Crystal; Space group; System; Functional; Result; expt.
calcium titanium iridium germanide (CaTiIr2Ge); I-4m2; -; DFT-r2SCAN; "lattice constant a 4.051 Å; lattice constant c 11.26 Å; density 9.796 g/cm³; mean distance to the nearest neighbour 2.655 Å"; -
magnesium mercury iodide (MgHgI2); P63/mmc; -; DFT-r2SCAN; "lattice constant a 4.145 Å; lattice constant c 23.04 Å; density 4.636 g/cm³; mean distance to the nearest neighbour 3.213 Å"; -
yttrium titanium silicide (YTiSi); P4/nmm; -; DFT-r2SCAN; "lattice constant a 4.042 Å; lattice constant c 7.564 Å; density 4.431 g/cm³; mean distance to the nearest neighbour 2.789 Å; mean distance from Si to its 9 nearest neighbours 2.873 Å"; a = 4.029 Å (powder X-ray diffraction)
SrSe2; C2/c; -; DFT-r2SCAN; "lattice constant a 9.640 Å; lattice constant b 4.757 Å; lattice constant c 8.845 Å; density 4.607 g/cm³; mean distance to the nearest neighbour 2.664 Å; β of the conventional cell 119.2 °"; -
Co4PtAl5; P4/mmm; -; DFT-r2SCAN; "lattice constant a 2.805 Å; lattice constant c 15.12 Å; density 7.899 g/cm³; mean distance to the nearest neighbour 2.472 Å"; -
CdHg3STe3; Amm2; (001)-plane biaxial strain: +1.6%; DFT-r2SCAN; "lattice constant a 4.597 Å; lattice constant b 9.215 Å; lattice constant c 12.51 Å; density 7.074 g/cm³; mean distance to the nearest neighbour 2.716 Å; shortest distance from S to its first shell of neighbours 2.624 Å"; -
magnesium copper hafnium telluride (MgCu2HfTe4); I-42m; -; DFT-r2SCAN; "lattice constant a 6.232 Å; lattice constant c 12.31 Å; density 5.836 g/cm³; mean distance to the nearest neighbour 2.650 Å; mean distance from Cu to its 4 nearest neighbours 2.610 Å"; -
gallium aluminum nitride (GaAl2N3); P3m1; -; DFT-r2SCAN; "lattice constant a 3.121 Å; lattice constant c 7.647 Å; density 4.266 g/cm³; mean distance to the nearest neighbour 1.897 Å; shortest distance from Ga to its first shell of neighbours 1.930 Å; longest distance from Ga to its first shell of neighbours 1.960 Å"; -